Calculated properties

PBE+D3(BJ) predicts that V$_{2}$Se$_{3}$Te (Pmn2$_{1}$) (with the lattice vectors of Mo$_{2}$Se$_{3}$Te) has an average nearest-neighbor distance of 2.510 Å and an average nearest-neighbor distance at the 6-coordinate V site of 2.535 Å.

MACE-MPA-0 (machine-learned potential) predicts that WC-type MoN (P-6m2) has an average volume per atom of 10 Å³ per atom. Measurements on MoN (P63mc) find a volume of 10.01 Å³/atom (diffraction).